With r²SCAN+U, we obtain for orthorhombic CaBiFeO₄ (No. 29) a largest site-resolved magnetic moment of 3.87 Bohr magnetons, a μ_0M of 0.00 T and a ferromagnetic stabilization energy relative to the lowest competing magnetic order of -170 meV per magnetic atom.
With DFT (r2SCAN), we obtain for the (110) surface of tetragonal Co₂TiIn (No. 123) an E_vac − E_F of 4.52 eV.
With DFT (r2SCAN), we obtain for Co2GeSi (P21) a net spin moment of 0.00 μ_B/atom.
Calculations on orthorhombic dicalcium silicide (Ca₂Si) (No. 57) with DFT (r2SCAN) yield an E_form of -0.48 eV atom⁻¹. Experimentally, Ca2Si (Pnma) has a formation enthalpy of -168 kJ/mol (powder, 298 K, Knudsen effusion mass spectrometry and microbalance).
Calculations on hauerite (manganese disulfide) (No. 205) with r²SCAN+rVV10 yield a net spin moment of 0.00 μ_B/atom.
Calculations on rhombohedral Ca₄SnBi₄ (No. 160) with DFT (r2SCAN) yield a net spin moment of 0.00 μ_B/atom.
With DFT (r2SCAN), we obtain for cubic Mn₄Zn₃Ga (No. 229) a largest site-resolved magnetic moment of 3.77 Bohr magnetons, a μ_0M of 1.51 T, a modulus of the electron spin polarization P(E_F) of 49 % and a ferromagnetic stabilization energy relative to the lowest competing magnetic order of 14 meV per magnetic atom.
With PBEsol+DMFT at 600 K with a fixed double counting, paramagnetic, we obtain for Ti2C (Pn-3m) (double counting: fixed, bands: pbesol, kelvin: 600) a band gap of the paramagnetic state from DMFT of 0.0 eV, a correlation-induced mass enhancement calculated with DMFT of 1.33, a DMFT Sommerfeld coefficient C_el/T per formula unit of 13.6 mJ/(mol K²), a max. long-lived local moment m_z (DMFT, PM phase) of 0.25 Bohr magnetons and a largest DMFT instantaneous on-site magnetic moment (z component) of 1.55 Bohr magnetons.